Computed values

Calculations on Ce2O2Te (P-3m1) with PBEsol yield a volume of 20.2 Å³/atom. Experiment gives Ce2O2Te (I4/mmm) a volume of 21.38 Å³/atom (diffraction). Calculations on monoclinic ZrWGe₂Si₂ (C2/m, no. 12) with PET-OMAD-S (machine-learned potential) yield a volume of 15.6 Å³/atom. With PET-OMat-S (machine-learned potential), we obtain for orthorhombic W₂VSi₆ (C222, no. 21) a volume of 13.4 Å³/atom. Calculations on Ba6SrCa2Zn3 (Cmm2) (+3% biaxial strain in the (001) plane) with r2SCAN yield a volume of 46.0 Å³/atom. With rev-vdW-DF2, we obtain for Sr2TeBr2 (R-3m) a volume of 37.2 Å³/atom. Calculations on orthorhombic Mg₃SrO₄ (Cmmm, no. 65) with rigid-ion Morse (force field) yield a volume of 11.4 Å³/atom. With HSE06, we obtain for tetragonal Ag₄OSe (P4mm, no. 99) a volume of 23.5 Å³/atom. Calculations on In4SiGe3O14 (R-3m) with r2SCAN+D3(BJ)-ATM yield a volume of 10.2 Å³/atom. With r2SCAN50, we obtain for trigonal InGa₅As₃Sb₃ (P3m1, no. 156) (+0.8% equibiaxial strain in (0001)) a volume of 26.2 Å³/atom. Calculations on tetragonal LaNiPdAs₂ (I4̄m2, no. 119) (+1.5% equibiaxial strain in (110)) with MACE-MPA-0 (machine-learned potential) yield a volume of 18.8 Å³/atom. Calculations on La2ZnSi (Fm-3m) with MACE-MPA-0 (machine-learned potential) yield a volume of 25.7 Å³/atom. With rev-vdW-DF2, we obtain for tetragonal Mg₅Sc₃ (I4/mmm, no. 139) a volume of 22.5 Å³/atom. Calculations on Ba2AuIn3 (Cm) with LDA yield a volume of 28.5 Å³/atom. With WC, we obtain for tetragonal CaAuSi₃ (I4mm, no. 107) a volume of 18.5 Å³/atom. With r2SCAN, we obtain for L12 CrPt₃ (+1.5% equibiaxial strain in (110)) a volume of 15.1 Å³/atom. When unstrained CrPt3 (Pm-3m) is measured, the volume is 14.52 Å³/atom (diffraction). Calculations on tetragonal HgPbS₂ (P4̄m2, no. 115) (at a pressure of 2 GPa) with PBE0+SOC yield a volume of 29.2 Å³/atom. Calculations on rhombohedral Cu₆SnWSe₇S (R3m, no. 160) with r2SCAN+SOC yield a volume of 22.0 Å³/atom. With PET-OMat-S+D3(BJ) (machine-learned potential), we obtain for tetragonal magnesium germanium arsenide (MgGeAs₂) (I4̄2d, no. 122) (at a pressure of 3 GPa) a volume of 23.4 Å³/atom. Calculations on La2YLuO6 (P-6m2) with r2SCAN+D3(BJ) yield a volume of 20.2 Å³/atom. With r2SCAN+SOC, we obtain for orthorhombic VAu (Cmmm, no. 65) a volume of 15.2 Å³/atom. Calculations on InSe (C2/m) (+1.5% biaxial strain in the (100) plane) with r2SCAN+D3(BJ) (remark: doubtful: it relaxed to a cell whose proportions differ from the given one's by over 8%) yield a volume of 27.5 Å³/atom. With PBEsol, we obtain for orthorhombic Ni₂CuAl₃ (Cmmm, no. 65) a volume of 12.1 Å³/atom. Calculations on orthorhombic SnSi₇ (Amm2, no. 38) with PBEsol yield a volume of 21.6 Å³/atom. With PET-OMAD-S (machine-learned potential), we obtain for tetragonal YPd₄CuGa₂ (P4/mmm, no. 123) a volume of 15.3 Å³/atom. With LDA, we obtain for trigonal Ba₂SrSb₂ (P3̄m1, no. 164) a volume of 39.8 Å³/atom. Calculations on CsNaLi2Sn2S4 (Cm) with MACE-MPA-0 (machine-learned potential) yield a volume of 29.1 Å³/atom. Calculations on rhombohedral Al₃B₂As₄Sb (R3m, no. 160) with HSE06 yield a volume of 20.2 Å³/atom. Calculations on rhombohedral SrCdSn₂O₆ (R3, no. 146) with vdW-DF2 yield a volume of 15.2 Å³/atom. Calculations on rhombohedral CdZn₃SeTe₃ (R3m, no. 160) (at a pressure of 4 GPa) with PET-OMAD-S (machine-learned potential) yield a volume of 26.2 Å³/atom. Calculations on hexagonal Y₃ZnNiCuAl₃ (P6̄, no. 174) with PET-OMat-S (machine-learned potential) yield a volume of 19.3 Å³/atom. Calculations on hexagonal Na₃Ca₃AsSb₂ (P6̄2m, no. 189) with PET-OMat-S (machine-learned potential) yield a volume of 27.8 Å³/atom. With LDA, we obtain for tetragonal Li₃ReO₄ (I4̄2m, no. 121) (at a pressure of 5 GPa) a volume of 9.7 Å³/atom.